At the DFT-r2SCAN level, Zr7B10N2 (P-6m2, #187) shows a formation energy per atom of -1.22 eV per atom. At the DFT-r2SCAN level, the potassium molybdenum oxide K2Mo2O7 (P-1, #2) shows a formation energy per atom of -2.25 eV per atom. At the DFT-r2SCAN level, CaEr2Hg6 (R-3m) shows a formation energy per atom of -0.48 eV per atom. According to DFT-r2SCAN, Mg2Co5SiB2 (P4/mbm, #127) has a formation energy per atom of -0.28 eV per atom. At the rev-vdW-DF2 level, NF3 (P63mc, #186) shows a formation energy per atom of -0.53 eV per atom. According to DFT-r2SCAN, Li2MgSiS4 (Pc, #7) has a formation energy per atom of -1.34 eV per atom. According to DFT-r2SCAN, δ′-Ti2N (I41/amd, #141) has a formation energy per atom of -1.44 eV per atom. Measurements on Ti2N (P42/mnm) find a formation enthalpy of -397.4 kJ/mol, or -1.373 eV/atom (handbook value quoted as experimental). At the DFT-r2SCAN level, NiCu5Al6 (P-3m1) shows a formation energy per atom of -0.28 eV per atom. According to DFT-r2SCAN, NiAuSn2 (P-3m1) has a formation energy per atom of -0.20 eV per atom. According to DFT-PBEsol, KNaMgGeO4 (I-4, #82) has a formation energy per atom of -2.05 eV per atom. At the r²SCAN+D4 level, Hg3GaOF7 (P3m1, #156) shows a formation energy per atom of -1.77 eV per atom. At the r²SCAN+rVV10 level, Mg2Os(CN)6 (Immm) shows a formation energy per atom of -0.21 eV per atom.